tetragonal Ta3In intermetallic [P4/mmm, tetragonal] was studied in MS2, where its volume equals 18.4 Å^3/atom.
Within r2SCAN, orthorhombic mercury fluoride (HgF2) [Pnma, orthorhombic] is found to have a volume of 13.0 Å^3/atom. In experiments on HgF2 (Fm-3m), the volume is 14.17 Å³/atom (diffraction).
Pd2Ni [I4/mmm] (+1% uniaxial strain along [001]) was studied in r2SCAN, where its volume equals 13.7 Å^3/atom.
tetragonal NbRuCo2 intermetallic [P4/mmm, tetragonal] was studied in PBEsol, where its volume equals 12.5 Å^3/atom.
cubic BiINa2O6 [Fm-3m, cubic] was studied in HSE06, where its volume equals 14.1 Å^3/atom.
Within optB88-vdW, cubic ScNiPdIn intermetallic [F-43m, cubic] is found to have a volume of 16.6 Å^3/atom.
Within r2SCAN, tetragonal CdKNaS4Sn [I-4, tetragonal] is found to have a volume of 26.8 Å^3/atom.
Within LDA, monoclinic copper mercury thallium telluride (CuHg2TlTe4) [Cm, monoclinic] is found to have a volume of 31.5 Å^3/atom.
monoclinic potassium scandium indium oxide (K2ScInO4) [P2/m, monoclinic] was studied in PBEsol, where its volume equals 13.9 Å^3/atom.
Within r2SCAN, rhombohedral CGeSi8 [R3m, rhombohedral] (at 8 GPa) is found to have a volume of 17.2 Å^3/atom.
tetragonal MgAgCu2 intermetallic [P4/mmm, tetragonal] was studied in r2SCAN, where its volume equals 14.5 Å^3/atom.
Within PET-MAD-S 1.6 (machine-learned potential), orthorhombic SrAl intermetallic [Cmcm, orthorhombic] is found to have a volume of 33.5 Å^3/atom.
rhombohedral magnesium gallium aluminum oxide (Mg2Ga3AlO8) [R3m, rhombohedral] (-2.25% biaxial strain in the (0001) plane) was studied in r2SCAN, where its volume equals 9.7 Å^3/atom.
Within HSE06, orthorhombic SeTe2Zn3 [Immm, orthorhombic] is found to have a volume of 22.1 Å^3/atom.
monoclinic BrClHLi [Cm, monoclinic] was studied in r2SCAN, where its volume equals 22.7 Å^3/atom.
hexagonal vanadium oxide (VO3) [P6322, hexagonal] was studied in HSE06, where its volume equals 11.3 Å^3/atom.
Within PBEsol, Mn6GaSn2Si3 [Cmmm] (at 16 GPa) is found to have a volume of 11.7 Å^3/atom.
CHf2In MAX phase (at 8 GPa) was studied in r2SCAN, where its volume equals 16.7 Å^3/atom.
Hf3ZrBi2P2 [P3m1] was studied in PET-OMAD-S (machine-learned potential), where its volume equals 20.9 Å^3/atom.
Within PBEsol, tetragonal Hf3Sc3Ru4Ga2 intermetallic [I4/mmm, tetragonal] is found to have a volume of 16.8 Å^3/atom.
Within r2SCAN, rhombohedral Al3As2InSb2 [R3m, rhombohedral] (at 3 GPa) is found to have a volume of 26.3 Å^3/atom.
monoclinic titanium mercury chloride (Ti2HgCl4) [C2/m, monoclinic] (at 2 GPa) was studied in rVV10, where its volume equals 22.8 Å^3/atom.
Within r2SCAN+SOC, rhombohedral lithium silver lead iodide (LiAgPb2I6) [R3, rhombohedral] (at 2 GPa) is found to have a volume of 35.3 Å^3/atom.
orthorhombic ZrRhPtAu intermetallic [Pmmm, orthorhombic] was studied in optB86b-vdW, where its volume equals 16.4 Å^3/atom.